Computed values

TiHf3O8 (C2/m) | PBE | ⟨dNN⟩ (Hf site, 6-fold coordination): 2.089 angstrom
BaSnF6 (P2/m) | PET-MAD-S 1.6 (machine-learned potential) | V/N: 16.2 Å3/atom
Cu2InGaO4 (P-3m1) | PBEsol+U (remark: without LO-TO splitting) | highest phonon wavenumber at q = 0 (without LO–TO splitting): 715 cm-1
WTe2, free-standing 2D crystal, uniaxial strain of +3% parallel to the shortest primitive vector, no Poisson relaxation | SCAN | conduction-band effective mass: 0.26 m_e
alpha-GeTe, under biaxial strain of -0.8% in the (11-20) plane | r2SCAN | V/N: 27.3 Å3/atom [experimental value: unstrained GeTe (Fm-3m): volume = 27.16 Å³/atom (diffraction)]
ZnPbTe2, free-standing 2D crystal, under an in-plane biaxial strain of -0.5% | PET-MAD-S 1.6 (machine-learned potential) | E_strained − E_unstrained: 0.432 meV atom⁻¹ | average in-plane stress (tensile positive): -0.340 N/m
Cd3HgSTe3 (Imm2) | PBEsol (remark: doubtful: it includes the strain energy of another functional's geometry) | ΔE relative to the R3m configuration: -0.005 meV atom⁻¹
2H-SiC (P63mc), +0.75% biaxial strain in the (0001) plane | r2SCAN | V/N: 10.5 Å3/atom [experimental value: unstrained SiC (P63mc): volume = 10.34 Å³/atom (diffraction)]
ordered Ga0.5Al0.5N (P3m1, trigonal), -1.5% [1-100] uniaxial strain, lateral dimensions fixed | PBE | calculated minimum direct energy gap: 2.924 eV
ordered Sn0.5Ge0.5O2 (Cmmm, orthorhombic), +3% uniaxial strain parallel to [100] | PBEsol (remark: without LO-TO splitting) | highest phonon wavenumber at q = 0 (without LO–TO splitting): 754 cm-1
Co3NiCu2 (Cm) | PBE | DOS near EF (about ±0.2 eV): 1.010 states/eV per atom | spin polarization near EF: -67.43 % | maximum atom-resolved spin moment: 1.675 Bohr magnetons
AlSb (F-43m, cubic), +1.6% [110] uniaxial strain, lateral dimensions fixed | PBE (remark: without LO-TO splitting) | highest phonon wavenumber at q = 0 (without LO–TO splitting): 302 cm-1 [experimental value: unstrained AlSb (F-43m): highest zone-centre phonon = 319 cm⁻¹ (infrared reststrahlen reflectivity)]
GeSi2 (P-3m1, trigonal), under biaxial strain of +3.6% in the (0001) plane | PBEsol | E_strained − E_unstrained: 31.73 meV atom⁻¹ | mean in-plane stress (negative in compression): 6.371 GPa
MnNaO2 (P-1, triclinic) | PW91 | maximum atom-resolved spin moment: 3.490 Bohr magnetons [experimental value: ordered moment = 2.92 μB (for Mn, neutron powder diffraction)]
ordered ReW0.5Mo0.5O6 (P4mm, tetragonal) | PBEsol | DOS near EF (about ±0.4 eV): 0.158 states/eV per atom
Pt2TiS2Se4, free-standing 2D crystal, uniaxial strain of +1% parallel to the shortest primitive vector | PBEsol (remark: doubtful) | valence band maximum below the vacuum level: 5.54 eV